Simulation summary

[PBEsol] InGa2P2As [Imm2], [100] axis strained by -2.4%, remaining dimensions unchanged: average nearest-neighbor distance ⟨dNN⟩ = 2.392 angstrom, minimum first-shell distance around In = 2.533 angstrom, maximum first-shell In–neighbour separation r_max = 2.567 angstrom
[PBE] nickel dioxide [Fd-3m], -2% biaxial strain parallel to (001): strain energy = 4.461 meV per atom, average in-plane normal stress (+ tensile, − compressive) = -3.182 GPa
[r2SCAN] IrTi3Si4 [Pm], -0.8% biaxial strain parallel to (001): maximum first-shell Ir–neighbour separation r_max = 2.643 angstrom, strain perpendicular to the (001) plane = 0.991 %
[MACE-MPA-0 (machine-learned potential)] rocksalt yttrium arsenide: compression modulus = 76 GPa
[PBE] Pd2GeSi [P2_1/m], +0.75% axial strain in the [010] direction: V/N = 15.9 Å^3/atom
[HSE06@PBE] SnSi5C6 [P3m1]: calculated energy band gap = 1.79 eV
[r²SCAN+D3(BJ)] simple cubic bismuth: V/N = 33.7 Å^3/atom; vs experiment: Bi (R-3m): volume = 35.39 Å³/atom (diffraction)
[PBEsol] Ga [Cmce], -1% biaxial strain in the (100) plane: density of states N(E) averaged over approximately EF ± 0.2 eV = 0.231 states/eV per atom, mean Fermi velocity ⟨vF⟩ = 7.913 10⁵ m/s
[r2SCAN] WO3 [P-421m], +2.4% biaxial strain in the (001) plane, other dimensions held (remark: doubtful): effective mass of electrons = 0.48 m₀; vs experiment: unstrained WO3 (P21/c): electron mass = 0.9 m_e (298 K, approximate value)
[PET-OMat-S (machine-learned potential)] Ni4CoSi10 [Immm]: formation energy per atom = -0.39 eV/atom
[PBE] Al2BiLaO6 [P-3m1]: lattice constant a = 3.656 angstrom, cell length c = 11.66 angstrom, density = 6.125 g/cm³, average nearest-neighbor distance ⟨dNN⟩ = 1.977 angstrom
[MACE-MPA-0 (machine-learned potential)] ZrWGa6 [C2/m], -2% biaxial strain in the (010) plane: strain energy = 6.622 meV per atom, average in-plane normal stress (+ tensile, − compressive) = -3.381 GPa